- In2GaPAs2 in P3m1: r2SCAN meta-GGA volume per atom 25.7 Å3/atom
- In3GaTe4, 2D slab: HSE06@PBE (remark: doubtful) E_vac − E_CBM 3.68 eV
- Y2InN3 in P-3m1, at 15 GPa: HSE06+D3(BJ)-ATM calculated minimum direct band gap 2.993 eV
- HfZrSe2Te2, 2D slab, -1% uniaxial strain along a shortest lattice vector: DFT (PBE) a-axis lattice constant 3.790 Å, b-axis length 6.745 Å, mean nearest-neighbour distance 2.762 Å, geometric thickness (center to center of the outermost atoms) 3.758 Å, shortest center-to-vertex distance in the Te coordination polyhedron 2.907 Å, longest Te–neighbour distance in the first coordination sphere 2.908 Å
- Mg3Zn3Al4N8 in C2: r2SCAN meta-GGA electron effective mass m* 0.24 m0
- demicheleite-(Cl) (bismuth sulfide chloride) in Pnma, +4.5% uniaxial strain along [001]: PBE+D3(BJ) energy difference ΔE with respect to the unstrained lattice 1.377 meV/atom, longitudinal stress in uniaxial tension (+) or compression (−) 0.357 GPa
- HfZrO4 (HZO) in P-4m2, +2.4% biaxial strain in the (001) plane: HSE06+D3(BJ) calculated minimum direct band gap 5.572 eV
- BAl3As4 in Pm: B3LYP calculated energy gap 1.80 eV
- 1T-germanium diselenide, on the lattice of SnSe2: rev-vdW-DF2 (remark: without LO-TO splitting) highest Γ-point phonon frequency 243 cm⁻¹
- Pb2WMoO8 in I-4, +1.5% biaxial strain in the (100) plane: DFT (PBE) volume per atom 15.8 Å3/atom
- TiNb4CN4 in C2/m, +3% uniaxial strain along [100]: DFT (PBEsol) near-Fermi-level density of states (DOS, window half-width ≈ 0.2 eV) 0.429 states/eV per atom, energy difference ΔE with respect to the unstrained lattice 9.485 meV/atom, longitudinal stress in uniaxial tension (+) or compression (−) 9.784 GPa
- Ti7C2N5 in C2/m, C2/m order with 43% unlike pairs: DFT (PBEsol) near-Fermi-level density of states (DOS, window half-width ≈ 0.4 eV) 0.341 states/eV per atom, E − E(C2/m order, 52% unlike pairs) 3.559 meV/atom
- TiO2 (titania) in P6222, +1% biaxial strain in the (10-10) plane: DFT (PBE) (remark: doubtful) directional harmonic mean hole mass ⟨1/m_h*⟩⁻¹ 1.721 m0; vs experimental value: unstrained TiO2 (anatase, I41/amd): hole mass 0.8 m_e
- TiSiO4 in P2, +0.75% uniaxial strain along [010]: PBE0 calculated minimum direct band gap 6.492 eV
- Tl2InScF6 in Fm-3m: PET-OMat-S (machine-learned potential) frequency of the lowest Γ-point optical mode (negative values denote imaginary frequencies) -81.56 cm⁻¹
- ZrVMnOs in F-43m: PET-OMat-S (machine-learned potential) G_VRH 78.07 GPa, Hill Young's modulus E_H 208.1 GPa, elastic tensor component C11 365.6 GPa, elastic tensor component C12 127.9 GPa, elastic tensor component C44 58.37 GPa, highest Γ-point phonon frequency of the simulation cell 317.5 cm⁻¹
- Mg3Cd2O5 in I4/mmm, -1.2% biaxial strain in the (100) plane: vdW-DF-cx volume per atom 11.2 Å3/atom
- CdZn2Te3 in Cm, Cm order with 44% unlike pairs: PET-OMat-S (machine-learned potential) bulk modulus K 39 GPa
- V2InC in P63/mmc: LAK near-Fermi-level density of states (DOS, window half-width ≈ 0.2 eV) 0.664 states/eV per atom
- CaZn2Ga2 in P4/nmm: DFT (PBEsol) volume per atom 18.6 Å3/atom
- Cr3NiO6 in R3, on the lattice of Ti3NiO6: DFT (PBE) mean nearest-neighbour distance 1.997 Å, mean bond length between the Cr site and its 6 nearest neighbours 2.022 Å
- LaAl2NbO7 in Cmcm: MACE-MPA-0 (machine-learned potential) frequency of the lowest Γ-point optical mode (negative values denote imaginary frequencies) -162.5 cm⁻¹
- VOCl (vanadium(III) oxide chloride) in Pmmn, +0.75% biaxial strain in the (001) plane: rVV10 volume per atom 16.6 Å3/atom; vs experimental value: unstrained VOCl (Pmmn): volume 16.44 Å³/atom (diffraction)
- ScYAl2O6 in Imm2: DFT (PBEsol) volume per atom 9.8 Å3/atom
- YScIn2N4 in Cm, -2% biaxial strain in the (100) plane: PET-MAD-S 1.6 (machine-learned potential) volume per atom 12.4 Å3/atom
- PbO (lead monoxide) in Fm-3m: SevenNet-0 (machine-learned potential) volume per atom 18.4 Å3/atom; vs experimental value: PbO (P4/nmm): volume 19.64 Å³/atom (diffraction)
- W3Ge2Si4 in I4/mmm: revPBE near-Fermi-level density of states (DOS, window half-width ≈ 0.2 eV) 0.140 states/eV per atom
- K5CuSb2 in R-3m, -2.4% biaxial strain in the (0001) plane: DFT-LDA calculated energy gap 1.12 eV
- TiGeO4 in Cmmm, -1% biaxial strain in the (100) plane: PW91 volume per atom 10.1 Å3/atom
- Ta3Ti2V2C7 in R-3m, +1.5% biaxial strain in the (11-20) plane, other dimensions held: DFT (PBEsol) calculated energy gap 0.00 eV
- Hg2Cd2O3Se in P4/mmm: MACE-MPA-0 (machine-learned potential) enthalpy of formation -0.50 eV atom⁻¹
- HfSSe, 2D slab: DFT-LDA calculated minimum direct band gap 1.433 eV